Calculations on trigonal MgZnSe₂ [P3m1] with PBEsol yield an a of 4.085 Å, a c lattice constant of 6.712 Å, a volumetric mass density of 4.238 g cm⁻³, a mean nearest-neighbour distance of 2.475 Å, a shortest Zn–X distance (X in the first shell) of 2.443 Å and a d_max from Zn to its first coordination shell of 2.483 Å.

With PBEsol, we obtain for MgZnO2 [P4/mmm] (+2.4% biaxial strain in the (110) plane) an average volume per atom of 9.8 Å^3/atom.

With PBEsol, we obtain for AgAlO2 [P63/mmc] (at 2 GPa) an a of 2.869 Å, a c lattice constant of 12.15 Å, a volumetric mass density of 6.398 g cm⁻³, a mean nearest-neighbour distance of 1.955 Å, a shortest O–X distance (X in the first shell) of 1.913 Å and a d_max from O to its first coordination shell of 2.080 Å. Measurements on AgAlO2 (2H, P63/mmc) at ambient pressure find a = 2.896, c = 12.219 Å (single crystal, X-ray diffraction).

With PET-OMAD-S (machine-learned potential), we obtain for tetragonal HfZrTiN₃ [I4mm] a bulk modulus B of 249 GPa.

Calculations on LiZnP [F-43m] with PET-OMAD-S (machine-learned potential) yield a lattice thermal conductivity at room temperature, averaged over x, y and z of 9.301 W m⁻¹ K⁻¹ and an isotropic average of the lattice thermal conductivity tensor at room temperature in the absence of isotopic disorder of 9.495 W m⁻¹ K⁻¹.

Calculations on alpha-Ti with PBEsol yield a basal-plane ρλ of 12.35 10⁻¹⁶ Ω m² and a ρ_0 × λ (∥ c) of 9.785 10⁻¹⁶ Ω m².

With PBEsol, we obtain for ScAlN2 [P-4m2] a Hill shear modulus of 58.62 GPa, a Young's modulus (Voigt–Reuss–Hill average) of 157.7 GPa, an elastic constant C11 of 296.5 GPa, an elastic constant C12 of 64.34 GPa and an elastic constant C13 of 143.7 GPa.

Calculations on cassiterite (SnO₂) (-1% isotropic strain within the (001) plane) with PBEsol yield an elastic constant C33 of 407.7 GPa, an elastic constant C44 of 93.69 GPa, an E_strained − E_unstrained of 2.464 meV atom⁻¹, an average in-plane stress (tensile positive) of -3.041 GPa and a Poisson's ratio (Voigt–Reuss–Hill average) of 0.311. In experiments on unstrained SnO2 (P42/mnm), the C44 is 103 GPa (single crystal, ultrasonic pulse superposition) and the Poisson's ratio is 0.29 (single crystal, Voigt-Reuss-Hill average of ultrasonic elastic constants). In experiments on unstrained SnO2 (cassiterite (rutile structure), P42/mnm), the C33 is 449.6 GPa (298 K).

Calculations on tetragonal WVC₂ [P-4m2] with PBEsol yield an electronic density of states near the Fermi level (within about 0.2 eV) of 0.606 states/eV per atom, an average v_F of 3.763 10⁵ m/s, a Hill shear modulus of 57.81 GPa, a Young's modulus (Voigt–Reuss–Hill average) of 160.7 GPa, an elastic constant C11 of 320.1 GPa and an elastic constant C12 of 215.9 GPa.

With PBEsol, we obtain for hexagonal AlMoC₂ [P-6m2] (lattice parameters set to AlNbC₂ values) an electronic density of states near the Fermi level (within about 0.2 eV) of 0.261 states/eV per atom, an average v_F of 7.109 10⁵ m/s, a polarization-averaged intraband plasma energy of 5.469 eV, an ω_p (basal plane) of 4.873 eV, an ω_p ∥ c of 6.498 eV and a bulk resistivity × MFP, directional mean of 12.49 10⁻¹⁶ Ω m².

With PBEsol, we obtain for rhombohedral ScY₂GaN₄ [R-3m] a bulk modulus B of 188 GPa.

Calculations on cubic Zr₃NbC₄ [Pm-3m] with PBEsol yield a formation energy per atom of -0.86 eV per atom.

Calculations on L12 AgPt₃ [Pm-3m] with PET-OMAD-S (machine-learned potential) yield a formation energy per atom of 0.03 eV per atom.

With PBEsol, we obtain for rhombohedral TaTiC₂ [R-3m] a formation energy per atom of -0.85 eV per atom.

With r²SCAN, we obtain for tetragonal AgAl₃ [I4/mmm] an electronic density of states near the Fermi level (within about 0.2 eV) of 0.310 states/eV per atom and an average v_F of 13.95 10⁵ m/s.

With PBEsol, we obtain for hexagonal diamond Si a Hill shear modulus of 60.44 GPa, a Young's modulus (Voigt–Reuss–Hill average) of 149.2 GPa, an elastic constant C11 of 184.6 GPa, an elastic constant C12 of 54.66 GPa and an elastic constant C13 of 37.81 GPa. In the lab, Si (Fd-3m) shows a shear modulus of 64.1 GPa and a Young's modulus of 163 GPa (single crystal, listed for {111} crack plane).

Calculations on B1 LaS (+3% isotropic strain within the (001) plane) with PBE+D3(BJ) yield an electronic density of states near the Fermi level (within about 0.2 eV) of 0.611 states/eV per atom, an average v_F of 6.497 10⁵ m/s, an E_strained − E_unstrained of 28.39 meV atom⁻¹ and an average in-plane stress (tensile positive) of 5.820 GPa.

With LDA, we obtain for ceria (CeO₂) (under 5 GPa) (remark: doubtful) an electron effective mass of 3.09 m₀.

Calculations on tetragonal IrCuAl₂ [P4/mmm] with PET-OMat-S (machine-learned potential) yield an average volume per atom of 13.5 Å^3/atom.

With HSE03, we obtain for rhombohedral ScGaN₂ [R-3m] a calculated E_g of 2.41 eV.

Calculations on monoclinic CoAl₅ [P2/m] with r²SCAN (remark: without LO-TO splitting) yield a maximum zone-center phonon frequency (no LO-TO splitting) of 426 cm-1.

With PBEsol, we obtain for Mo2CSi [P-6m2] a formation energy per atom of -0.17 eV per atom.

Calculations on tetragonal BaS₃ [P-42₁m] (-1% isotropic strain within the (110) plane) with PBEsol yield an ε_zz (z normal to the (110) plane) of 0.429 %.

With PBEsol, we obtain for NaCl-type CaSe (+2% isotropic strain within the (001) plane) an E_strained − E_unstrained of 7.481 meV atom⁻¹ and an average in-plane stress (tensile positive) of 2.309 GPa.